Ge5SiN8 [I-4, tetragonal]; PET-OMat-S (machine-learned potential); Voigt–Reuss–Hill shear modulus: 107.4 GPa; E_VRH: 271.8 GPa; C11: 280.7 GPa; C12: 151.5 GPa; C13: 148.8 GPa; C33: 280.6 GPa
TlFeO2F2 [P-1, triclinic]; PBE+U; lattice parameter a: 3.862 angstrom; length of lattice vector b: 6.098 angstrom; c: 6.710 angstrom
zinc-blende CdSe; MS2; cell volume per atom: 29 Å³/atom; vs lab value: CdSe (P63mc): volume = 28.05 Å³/atom (diffraction)
Zn4SnSiO8 [F-43m]; PBE+D3(BJ); computed smallest valence-to-conduction band gap at the same k-point: 1.409 eV
Hf3SnO8 [P-43m, cubic]; PBE; cell volume per atom: 11 Å³/atom
In5PSb4 [R3m, rhombohedral], -2.25% [0001] uniaxial strain; PBE; lattice parameter a: 4.625 angstrom; c: 55.09 angstrom; ρ_calc: 5.332 g/cm3; average distance from each atom to its closest neighbor: 2.770 angstrom; shortest bond length from P to its first coordination sphere: 2.568 angstrom; distance from phosphorus to the furthest atom in its first coordination sphere: 2.744 angstrom
Mg5ZnO6 [C2/m, monoclinic], biaxially strained by -3% in the (001) plane; GLLB-SC; computed band gap E_g: 6.4 eV
BiSbSeTe2, isolated sheet; PBEsol; computed band gap E_g: 0.7 eV
ScAlO3 [C2/m, monoclinic], biaxially strained by -1.6% in the (001) plane; PBEsol; strain energy per atom: 6.538 meV per atom; average in-plane normal stress (+ tensile, − compressive): -5.571 GPa
Zr4Si3Ge [P2/m, monoclinic]; PET-MAD-S 1.6 (machine-learned potential) (remark: without LO-TO splitting); highest phonon wavenumber at q = 0 (without LO–TO splitting): 342 1/cm
MgPtAgGa [F-43m, cubic], at 4 GPa; PBEsol; lattice parameter a: 6.271 angstrom; ρ_calc: 10.69 g/cm3; average distance from each atom to its closest neighbor: 2.715 angstrom; shortest bond length from Pt to its first coordination sphere: 2.715 angstrom; distance from platinum to the furthest atom in its first coordination sphere: 2.715 angstrom; ΔV/V_0: -2.902 %
In2GaAlO6 [Cm, monoclinic]; MACE-MPA-0 (machine-learned potential); lowest ω_opt(Γ) (< 0 if imaginary): 75.31 1/cm